Calculated properties

| Crystal | Space group | Case | Functional | Remark | Result | measured |
|---|---|---|---|---|---|---|
| Zn2PtTi | Fm-3m | - | r2SCAN | doubtful | density of states within about 0.2 eV of the Fermi level 0.578 states/eV per atom | - |
| ScCsTl2F6 | I4/m | at 2 gigapascals | LAK | - | electron effective mass 0.51 electron masses | - |
| Pd5Ta | F-43m | same cell size and shape as HfPd5 | r2SCAN | - | density of states within about 0.2 eV of the Fermi level 0.505 states/eV per atom | - |
| ordered Ge0.5Si0.5O2 | C2 | biaxially strained by +2.4% in the (001) plane, cell otherwise fixed | PBEsol | - | mean distance to the nearest neighbour 1.650 Å; shortest distance from Ge to its first shell of neighbours 1.727 Å; longest distance from Ge to its first shell of neighbours 1.745 Å | - |
| Ruddlesden–Popper Ti3La2Li2O10 | - | +2% (110) biaxial strain | PBEsol | - | energy relative to the unstrained cell 6.284 meV/atom; mean in-plane stress, positive in tension 4.673 GPa | - |
| Sc3GaO6 | R3 | +1% (0001) biaxial strain | r2SCAN | - | lattice constant a 5.315 Å; lattice constant c 13.94 Å; density 4.391 g/cm³; mean distance to the nearest neighbour 2.027 Å; shortest distance from Ga to its first shell of neighbours 1.971 Å; longest distance from Ga to its first shell of neighbours 2.106 Å | - |
| Pb5SnS4Se2 | C2/m | +1.5% uniaxial strain along [010] | PET-OMAD-S (machine-learned potential) | - | volume 26.3 Å³ per atom | - |
| SnTiSe4 | - | nanosheet, biaxially strained in plane by +1.2% | PBE | - | theoretical band gap 0.00 eV | - |
| B2AlAs3 | Imm2 | - | PBEsol | - | volume 16.4 Å³ per atom | - |
| AlGaAuSb3 | Imm2 | - | PBEsol | - | formation energy 0.01 eV per atom | - |
| In2Sc2YN5 | R3m | - | PET-OMat-S (machine-learned potential) | - | elastic constant C44 77.14 GPa; Poisson's ratio (Hill average) 0.265; longitudinal speed of sound in a polycrystal 6.895 km/s; transverse speed of sound in a polycrystal 3.901 km/s; elastic Debye temperature 552.9 K | - |
| GaV2N | P63/mmc | - | PBE | - | volume 11.8 Å³ per atom | - |
| Ni3Pt3Fe2 | P4mm | - | MACE-MPA-0 (machine-learned potential) | - | elastic constant C44 124.2 GPa | - |
| ordered Si0.5Ge0.5 | P3m1 | [0001] axis strained uniaxially by +1.5% | PET-OMat-S (machine-learned potential) | - | lowest optical phonon at the zone centre (negative if imaginary) 47.30 cm⁻¹ | - |
| Cr3PO7 | R3m | - | MACE-MPA-0 (machine-learned potential) | - | lowest optical phonon at the zone centre (negative if imaginary) -94.39 cm⁻¹ | - |
| GeSiN2O | Cm | [010] axis strained uniaxially by -1.5% | CHGNet 0.3.0+D3(BJ) (machine-learned potential) | - | volume 12.5 Å³ per atom | - |
| CoTiHfSi2 | I-4m2 | - | SCAN | - | magnetic moment 0.34 μB per atom | - |
| Mo | - | at 3 gigapascals | PBEsol | - | volume 15.2 Å³ per atom | Mo (Im-3m) at ambient pressure: volume = 15.58 Å³/atom (diffraction) |
| SnSi4C5 | P3m1 | +1.5% biaxial strain in the (0001) plane, other dimensions held | GFN1-xTB (tight binding) | - | electron effective mass 0.59 electron masses | - |
| MgGe2SiO5 | P3m1 | at 0.5 gigapascals | rVV10 | - | lattice constant a 3.009 Å; lattice constant c 15.20 Å; density 3.869 g/cm³; mean distance to the nearest neighbour 1.936 Å; mean distance from the Si site to its 6 nearest neighbours 1.927 Å | - |
| ZrSSe | C2/m | - | PBE+D3(BJ) | - | bulk modulus 37 GPa | - |
| V3PtAg2O8 | Cmc21 | - | r2SCAN | - | largest spin moment on one atom 1.750 μB | - |
| ordered In0.5Ga0.25Al0.25P0.5As0.5 | Pm | +1.2% (010) biaxial strain | PBE | - | energy relative to the unstrained cell 2.792 meV/atom; mean in-plane stress, positive in tension 1.519 GPa | - |
| V2Cs2O3F2 | C2/m | - | r2SCAN | - | largest spin moment on one atom 1.750 μB | - |
| Cu5AgI6 | Pm | - | PBE | - | shortest distance from I to its first shell of neighbours 2.622 Å; longest distance from I to its first shell of neighbours 2.826 Å | - |
| TaNb2TiSi4 | Pmm2 | [100] axis strained uniaxially by -2% | PBE | - | density of states within about 0.2 eV of the Fermi level 0.437 states/eV per atom | - |
| ReP2 | P63/mmc | - | PBE | - | density of states within about 0.2 eV of the Fermi level 0.449 states/eV per atom | - |
| AlIr | P3m1 | - | PBE | - | volume 14.6 Å³ per atom | - |
| PtSTe | F-43m | - | PW91 | - | volume 25.9 Å³ per atom | - |
| ordered Ga0.5Al0.5P0.5Sb0.5 | R3m | - | MACE-MPA-0 (machine-learned potential) | - | formation energy -0.25 eV per atom | - |
| Zr3CN2 | C2/m | same cell size and shape as Ti3CN2 | r2SCAN | - | mean distance to the nearest neighbour 2.126 Å; mean distance from the Zr site to its 6 nearest neighbours 2.131 Å | - |
| ordered CdAl0.5In1.5O4 | R-3m | +2.4% (0001) biaxial strain | PBE | - | volume 13.9 Å³ per atom | - |